First-principles data

Cs2PbF6 (Fm-3m) by PBEsol -> static dielectric constant ε0 8.2
lithium zinc titanium oxide Li₂ZnTi₃O₈ (P2₁3), under biaxial strain of -0.8% in the (001) plane by PBEsol -> static dielectric constant ε0 29.5 [experiment: unstrained Li2ZnTi3O8 (alloy, P4332): static permittivity 25.6 (microwave dielectric measurement)]
magnesium lead sulfide MgPbS₂ (Pmc2₁) by PBEsol -> static dielectric constant ε0 15.7
AgBrCl₃Ga (P1) by PBEsol -> static dielectric constant ε0 5.4
beta-CdO₄U by PBEsol -> static dielectric constant ε0 14.8
indium aluminum oxide InAlO₃ (R3c) by PBEsol -> static dielectric constant ε0 13.7
YSc4InN6 (P3m1) by PBEsol (remark: doubtful) -> static dielectric constant ε0 53.6
CdSc2O4 (P-42m) by PBEsol -> static dielectric constant ε0 7.9